First-principles data

Q: What does r2SCAN+D3(BJ)-ATM give for rhombohedral Bi1 F6 K2 Rb1 [No. 146] ((11$\bar{2}$0)-plane biaxial strain: +1%)?
A: The mean electronic dielectric constant ε$_∞$ is 2.101 and the n$_{avg}$ (long-wavelength limit, mean over directions) is 1.450.

Q: What does SevenNet-0 (machine-learned potential) give for trigonal C1 Ge4 Sn3 [No. 156] (pressure: 3 GPa) (remark: doubtful: it relaxed to a cell whose proportions differ from the given one's by over 8%; without LO-TO splitting)?
A: The top zone-centre optical mode is 517 cm-1.

Task: estimate the DFT-r2SCAN result for monoclinic Cs5 F4 H1 [No. 12] (remark: doubtful).
Answer: CBM effective mass 0.67 mₑ

Task: estimate the RS-DDH result for orthorhombic Hg2 In1 Rb1 Se4 [No. 23].
Answer: calculated direct band gap 2.657 eV

Task: estimate the DFT-HSE06 result for CsCl-type CoSi [No. 221] (+4.5% shear, axes [001] and [110]) (remark: without LO-TO splitting).
Answer: top zone-centre optical mode 328 cm-1
In the lab, unstrained CoSi (P213) shows a highest zone-centre phonon of 420 cm⁻¹ (single crystal, infrared reflectivity).

Task: estimate the DFT-PBEsol result for monoclinic Be1 Cd4 Te6 Zn1 [No. 8].
Answer: calculated electronic band gap 1.1 eV

Task: estimate the MACE-MPA-0 (machine-learned potential) result for triclinic As4 Ge1 K3 Rb1 Sn1 [No. 1].
Answer: polycrystalline transverse sound velocity 1.276 km/s and Debye temperature from elastic constants 132.6 K

Task: estimate the MS-B86bl result for Hf$_2$SnN MAX phase [No. 194].
Answer: V/N 16 Å^3/atom

Task: estimate the DFT (LDA) result for zinc-blende ZnS [F-43m].
Answer: calculated direct band gap 1.901 eV
When it is measured, the band gap is 3.67 eV (zinc-blende, 298 K, direct, optical absorption).

Task: estimate the mBEEF result for MgTaNi2 [P4/mmm].
Answer: V/N 15 Å^3/atom

Q: What does optB88-vdW give for orthorhombic Nb [No. 70] (pressure: 9 GPa) (remark: without LO-TO splitting)?
A: The top zone-centre optical mode is 245 cm-1.

Task: estimate the vdW-DF3-opt2 result for tetragonal Hf1 Mo1 Rh1 Ta1 [No. 99].
Answer: formation energy -0.5 eV atom⁻¹

Q: What does DFT (LDA) give for orthorhombic Al1 O3 Y1 [No. 62] (ε_[100] = -1.2%, uniaxial)?
A: The calculated electronic band gap is 5.5 eV.

Task: estimate the HSEsol result for hexagonal As1 Na1 Zn1 [No. 194].
Answer: calculated direct band gap 1.239 eV

Q: What does HSE06+D3(BJ) give for Sn4S6TeSe [Pm]?
A: The energy relative to the composition-weighted average of Sn$_2$S$_3$Se and Sn$_2$S$_3$Te in their Pmn21 forms is 2.337 meV/atom.

Q: What does DFT-PBEsol give for rhombohedral Cd4 S4 Se1 Zn1 [No. 160]?
A: The formation energy is -0.7 eV atom⁻¹.

Q: What does BEEF-vdW give for rhombohedral Ba1 Si1 Zn3 [No. 160]?
A: The calculated electronic band gap is 0.0 eV.

Q: What does DFT-PBEsol give for monoclinic Cd1 Na2 Se1 Si1 Te3 [No. 8]?
A: The Hill shear modulus is 7.60 GPa, the isotropic Young's modulus in the Voigt–Reuss–Hill (VRH) scheme is 20.55 GPa, the Poisson's ratio (Voigt–Reuss–Hill average) is 0.352, the v$_L$ (polycrystal) is 2.728 km/s and the polycrystalline transverse sound velocity is 1.304 km/s.

Q: What does PET-OMat-S (machine-learned potential) give for tetragonal Al1 Sc1 Zr1 [No. 107]?
A: The bulk modulus is 78 GPa.

Task: estimate the DFT-r2SCAN result for orthorhombic Cl1 O2 Rb1 [No. 63].
Answer: distance from Cl to its farthest first-shell neighbor 1.573 Å

Q: What does PET-OMat-S (machine-learned potential) give for Na2Hf2O5 [C2/m] (-0.75% uniaxial strain along [100])?
A: The V/N is 17 Å^3/atom.

Q: What does DFT-PBEsol give for TiIr2In [I4/mmm] (on the lattice of HfIr2In)?
A: The electron-phonon resistivity at 300 K is 17 μΩ·cm.

Q: What does DFT-HSE06 give for monoclinic Nb1 Ni1 [No. 11] (lattice fixed to that of NiHf)?
A: The softest optical mode frequency at q = 0 (negative if unstable) is 98.23 cm-1.

Q: What does DFT-r2SCAN give for tetragonal Ca4 Ir1 La4 Ru1 [No. 139] ((001)-plane biaxial strain: +0.5%)?
A: The a is 7.902 Å, the c-axis length is 11.79 Å, the calculated density is 4.551 g/cm³, the average distance from each atom to its closest neighbor is 3.037 Å, the min. Ru–1NN distance is 2.758 Å and the distance from Ru to its farthest first-shell neighbor is 2.972 Å.